We ran PBEsol on the (010) surface of ordered CdS0.5Se0.5 in Pmc21, No. 26 (14.6 Å thick layer) and found that its computed minimum direct band gap is 1.049 eV.

We ran PBE on the (010) surface of YScInN3 in Imm2, No. 44 (9.5 Å thick layer) and found that its computed minimum direct band gap is 1.438 eV.

We ran HSE06@PBE on the (11-20) surface of TlNaF2 in R-3m, No. 166 (5.2 Å thick layer) and found that its computed minimum direct band gap is 3.648 eV.

We ran HSE06 on OI-HfO2 and found that its computed minimum direct band gap is 5.639 eV. Experiment gives HfO2 (monoclinic, P21/c) a smallest direct gap of 5.61 eV (powder, 300 K, diffuse reflectance).